First-principles data

Task: estimate the PET-OMat-S (machine-learned potential) result for Nb4Sn3 (I4/mmm).
Answer: formation energy -0.12 eV atom⁻¹

Q: What does DFT (PBEsol) give for KNaTl2Cl8 (I-4) (-3% axial strain in the [100] direction)?
A: The theoretical band-gap energy is 2.07 eV.

Q: What does PET-OMAD-S+D3(BJ) (machine-learned potential) give for C10H10Cl2HgN6O2 (P-1) (pressure: 1.5 GPa)?
A: The V/N is 9.7 A^3/atom.
In the lab, C10H10Cl2HgN6O2 (P-1) at ambient pressure shows a volume of 11.54 Å³/atom (298 K, diffraction).

Task: estimate the WC result for Ti2FeIr2PdAl2 (P-4m2).
Answer: theoretical band-gap energy 0.00 eV

Q: What does AM05 give for elemental lithium (I4/mmm)?
A: The V/N is 20.4 A^3/atom.
Measurements on Li (Im-3m) find a volume of 21.61 Å³/atom (293 K, diffraction).

Task: estimate the r2SCANh result for Na2PtC6N6 (P-31m) (+1.5% biaxial strain in the (0001) plane, other dimensions held).
Answer: theoretical band-gap energy 6.86 eV

Q: What does DFT (PBEsol) give for Ta2Mo5 (R-3m) (remark: without LO-TO splitting)?
A: The ω_max(Γ) is 245 cm-1.

Q: What does PET-OMAD-S (machine-learned potential) give for Ge5Se5S (Cm)?
A: The formation energy is -0.25 eV atom⁻¹.

Task: estimate the GW (G0W0@HSE06) result for Pb5S2Se2Te (C2/m) (-2.25% axial strain in the [010] direction).
Answer: theoretical band-gap energy 0.74 eV

Task: estimate the ωB97X result for scheelite-type calcium molybdenum oxide.
Answer: theoretical band-gap energy 10.21 eV
As measured, it has a band gap of 3.87 eV (powder, optical band gap).

Q: What does r2SCAN+D3(BJ)-ATM give for sodium monoxide (Fd-3m) (ε_biax = +2% in the (111) plane, all other strains zero)?
A: The theoretical band-gap energy is 1.43 eV.

Q: What does PBEsol+SOC give for BaYMn4P4 (P4/mmm) (at 3 GPa)?
A: The net spin moment is 0.70 μB per atom.